DFT results

HSEsol gives D022 Ni3V an atomic volume of 10.5 Å^3/atom. In the lab, Ni3V (I4/mmm) shows a volume of 11.31 Å³/atom (diffraction).
HSE predicts that BaFGeSc (P4/nmm, tetragonal) has an atomic volume of 25.4 Å^3/atom.